First-principles data

According to PBEsol, MgSc2Se4 (space group I4_1/amd) has a calculated largest eigenvalue gap in the neighborhood of the Fermi level of 0.991 eV and a calculated energy separation between the highest filled and lowest empty states of 0.991 eV. Experiment gives MgSc2Se4 (Fd-3m) a band gap of 2.3 eV (powder, optical absorption).
According to mBJ, Mg2CdZnO4 (space group P3m1) has a calculated largest eigenvalue gap in the neighborhood of the Fermi level of 2.435 eV and a calculated energy separation between the highest filled and lowest empty states of 2.435 eV.
According to WC, a neutral Si vacancy in SnSi4C5 (space group I-4) (30-atom cell) has a calculated largest eigenvalue gap in the neighborhood of the Fermi level of 0.503 eV and a calculated energy separation between the highest filled and lowest empty states of 0.000 eV.
At the HSE06@PBE level, the Au_Be defect in BeZnO2 (space group I-42d) (substituted fraction x = 1/8) shows a calculated largest eigenvalue gap in the neighborhood of the Fermi level of 1.614 eV, a calculated energy separation between the highest filled and lowest empty states of 1.231 eV, a net spin magnetic moment per cell of 1 μ_B and a maximum local spin moment of 0.318 μ_B.
According to PBEsol+U, HfZrTi2O8 (space group P2) has a calculated largest eigenvalue gap in the neighborhood of the Fermi level of 3.475 eV and a calculated energy separation between the highest filled and lowest empty states of 3.475 eV.
According to PBE, Li2PtH4 (space group I4/mmm) has a calculated largest eigenvalue gap in the neighborhood of the Fermi level of 1.859 eV and a calculated energy separation between the highest filled and lowest empty states of 1.859 eV.
According to WC, the Va_Si (q = 0) defect in stishovite (SiO2) (space group P4_2/mnm) (24 atoms per supercell) (remark: doubtful: the moment doesn't fit the electron count, so bands are partly filled on this k-mesh) has a calculated largest eigenvalue gap in the neighborhood of the Fermi level of 5.577 eV and a calculated energy separation between the highest filled and lowest empty states of 0.000 eV. Measurements on undoped SiO2 (P42/mnm) find an optical gap of 8.75 eV (single crystal, 290 K, optical absorption threshold).
According to PBE0@PBE, a neutral S interstitial in Al4Se3S (space group Cm) (32-atom cell) has a calculated largest eigenvalue gap in the neighborhood of the Fermi level of 2.687 eV and a calculated energy separation between the highest filled and lowest empty states of 2.687 eV.
At the PBEsol+D3 level, the Va_N (q = 0) defect (site 3 of 8) in Ge5SiN8 (space group Pm) (28 atoms per supercell) (remark: doubtful) shows a calculated largest eigenvalue gap in the neighborhood of the Fermi level of 0.746 eV.
According to PBE, the P_Te defect (6-fold site) in a sheet of Bi2Te3 (substituted fraction x = 1/21) has a calculated largest eigenvalue gap in the neighborhood of the Fermi level of 0.892 eV and a calculated energy separation between the highest filled and lowest empty states of 0.000 eV.
According to HSE06@PBE, the O_i (q = 0) defect in MgZnO2 (space group R3m) (28 atoms per supercell) has a calculated largest eigenvalue gap in the neighborhood of the Fermi level of 3.673 eV and a calculated energy separation between the highest filled and lowest empty states of 3.673 eV. Experimentally, Mg0.5Zn0.5O (alloy) has a band gap of 4.5 eV (film, metastable solid solution).
At the PBE level, Mg3SSe2 (space group I-4m2) shows a calculated largest eigenvalue gap in the neighborhood of the Fermi level of 2.689 eV and a calculated energy separation between the highest filled and lowest empty states of 2.689 eV.
At the PBE level, the Zn_Li defect in LiH (space group I4/mmm) (doped at 1 in 27, biaxially strained by -1% in the (001) plane) shows a calculated largest eigenvalue gap in the neighborhood of the Fermi level of 2.565 eV and a calculated energy separation between the highest filled and lowest empty states of 0.000 eV.
At the LDA level, a neutral Si-on-Ge antisite (site 1 of 3) in Ge3Si3N8 (space group Pm) (28-atom cell) shows a calculated largest eigenvalue gap in the neighborhood of the Fermi level of 3.506 eV and a calculated energy separation between the highest filled and lowest empty states of 3.506 eV.
According to PBEsol, Al2PAs (space group P-4m2) has a calculated largest eigenvalue gap in the neighborhood of the Fermi level of 1.117 eV and a calculated energy separation between the highest filled and lowest empty states of 1.117 eV.
At the B3LYP level, a neutral P vacancy in InAlPSb (space group R3m) (28-atom cell) (remark: doubtful: the step to a band edge, which was taken from another method's bands, may not hold here) shows a calculated largest eigenvalue gap in the neighborhood of the Fermi level of 0.518 eV and a calculated energy separation between the highest filled and lowest empty states of 0.518 eV.